Task: estimate the r2SCAN+U+rVV10 result for NaHgMnCl6 in C2/c.
Answer: calculated E_g^dir 1.02 eV and calculated band gap including spin-orbit coupling 0.99 eV

Task: estimate the HSE06 result for RbIBr in I4/mmm.
Answer: calculated E_g^dir 2.83 eV, calculated band gap including spin-orbit coupling 2.56 eV and calculated smallest direct gap including spin–orbit coupling (SOC) 2.56 eV

Q: What does HSE06 give for KMnBr2F in P4/mmm?
A: The calculated E_g^dir is 5.15 eV.

Q: What does HSE06 give for AcCo2PaO6 in R-3?
A: The calculated E_g^dir is 4.04 eV and the calculated band gap including spin-orbit coupling is 3.77 eV.

Q: What does HSE06 give for KPuGeS3 in P21/m?
A: The calculated E_g^dir is 1.53 eV.

Task: estimate the HSE06 result for CsTlRuF6 in Imm2.
Answer: calculated E_g^dir 2.53 eV

Task: estimate the HSE06 result for RbBaPaO4 in I4mm.
Answer: calculated E_g^dir 5.21 eV, calculated band gap including spin-orbit coupling 4.77 eV and calculated smallest direct gap including spin–orbit coupling (SOC) 4.82 eV

Q: What does HSE06 give for BaZnMnF6 in P312?
A: The calculated E_g^dir is 4.79 eV.

Task: estimate the HSE06 result for EuNiIO6 in P312.
Answer: calculated E_g^dir 1.88 eV

Q: What does HSE06 give for (N2H6)Cl2 in Pa-3?
A: The calculated E_g^dir is 6.92 eV and the calculated band gap including spin-orbit coupling is 6.88 eV.

Q: What does HSE06 give for Ba5SrBi4 in C2/m?
A: The calculated E_g^dir is 0.09 eV and the calculated band gap including spin-orbit coupling is 0.00 eV.

Q: What does HSE06 give for RbCoCl3 in P63/mmc?
A: The calculated E_g^dir is 4.31 eV.

Q: What does HSE06 give for cubic perovskite RbZnF3 in Pm-3m?
A: The calculated E_g^dir is 7.69 eV and the calculated band gap including spin-orbit coupling is 6.35 eV.

Q: What does HSE06 give for CaP3 in C2/m?
A: The calculated E_g^dir is 0.08 eV, the calculated band gap including spin-orbit coupling is 0.08 eV and the calculated smallest direct gap including spin–orbit coupling (SOC) is 0.08 eV.

Task: estimate the HSE06 result for BiMnVO5 in P-1.
Answer: calculated E_g^dir 2.27 eV and calculated band gap including spin-orbit coupling 2.18 eV
In the lab, it shows a band gap of 1.8 eV (powder, diffuse reflectance).

Task: estimate the r2SCAN+rVV10 result for Cs3K3SrI8 in R-3m.
Answer: calculated E_g^dir 4.49 eV and calculated band gap including spin-orbit coupling 4.18 eV

Task: estimate the HSE06 result for K2CuH2F8 in P21/c.
Answer: calculated E_g^dir 2.59 eV

Q: What does HSE06 give for Ba5Bi2 in C2/c?
A: The calculated E_g^dir is 0.18 eV and the calculated band gap including spin-orbit coupling is 0.13 eV.

Task: estimate the HSE06 result for Cs2CaHgCl6 in Fm-3m.
Answer: calculated E_g^dir 4.33 eV, calculated band gap including spin-orbit coupling 4.00 eV and calculated smallest direct gap including spin–orbit coupling (SOC) 4.30 eV

Task: estimate the HSE06 result for HgMnBr4 in R-3m.
Answer: calculated E_g^dir 3.08 eV and calculated band gap including spin-orbit coupling 2.96 eV

Q: What does HSE06 give for Ba3Mg2As4 in C2/m?
A: The calculated E_g^dir is 0.24 eV, the calculated band gap including spin-orbit coupling is 0.13 eV and the calculated smallest direct gap including spin–orbit coupling (SOC) is 0.23 eV.

Task: estimate the HSE06 result for V2Te2O7F2 in P-1.
Answer: calculated E_g^dir 3.69 eV and calculated band gap including spin-orbit coupling 3.56 eV

Task: estimate the GW (G0W0@r2SCAN) result for LiBa2ReN4 in P21/m.
Answer: calculated E_g^dir 3.20 eV, Z_VBM 0.75, quasiparticle residue at the bottom of the conduction band 0.81, calculated band gap including spin-orbit coupling 3.19 eV and calculated smallest direct gap including spin–orbit coupling (SOC) 3.20 eV

Task: estimate the r2SCAN+rVV10 result for Pr2USe5 in Pnma (remark: 4f levels left out).
Answer: calculated E_g^dir 0.32 eV

Task: estimate the GW (G0W0@r2SCAN) result for Ge3SeS2 in P21/m.
Answer: calculated E_g^dir 1.39 eV, Z_VBM 0.76, quasiparticle residue at the bottom of the conduction band 0.78, calculated band gap including spin-orbit coupling 1.00 eV and calculated smallest direct gap including spin–orbit coupling (SOC) 1.38 eV

Q: What does HSE06 give for TiOBr in Pmmn?
A: The calculated E_g^dir is 2.32 eV.
In the lab, TiOBr (Pmmn) shows a band gap of 2.0 eV (single crystal, transmittance edge).

Q: What does HSE06 give for Na2BeF4 in P21/c?
A: The calculated E_g^dir is 9.21 eV and the calculated band gap including spin-orbit coupling is 9.21 eV.

Q: What does HSE06 give for InAsO4 in Pnma?
A: The calculated E_g^dir is 4.21 eV and the calculated band gap including spin-orbit coupling is 4.01 eV.

Q: What does HSE06 give for FeIn2O4 in I41/amd?
A: The calculated E_g^dir is 1.09 eV.

Q: What does HSE06 give for Rb2NaCmBr6 in Fm-3m?
A: The calculated E_g^dir is 5.23 eV and the calculated band gap including spin-orbit coupling is 4.92 eV.

Task: estimate the HSE06 result for Pb2MnO2Cl2 in C2/m.
Answer: calculated E_g^dir 3.00 eV and calculated band gap including spin-orbit coupling 2.68 eV

Q: What does r²SCAN give for AcP2O6Cl in C2/c?
A: The calculated E_g^dir is 5.14 eV and the calculated band gap including spin-orbit coupling is 5.13 eV.